Computed values

orthorhombic Mn$_3$CoNi$_4$ intermetallic (No. 65), +1.6% biaxial strain in the (001) plane / vdW-DF / calculated bandgap energy 0.00 eV
B1 CTa / r2SCAN meta-GGA / density of states within about 0.2 eV of the Fermi energy 0.305 states/eV per atom / mean Fermi speed 9.978 10⁵ m/s
h-BN, -0.75% biaxial strain in the (0001) plane / GFN1-xTB (tight binding) / cell volume per atom 9.1 Å³/atom [observed: unstrained BN (P63/mmc): volume = 9.04 Å³/atom (diffraction)]
CdZnW2O8 (P2), +3% uniaxial strain along [010] / PET-OMat-S (machine-learned potential) / cell volume per atom 12.6 Å³/atom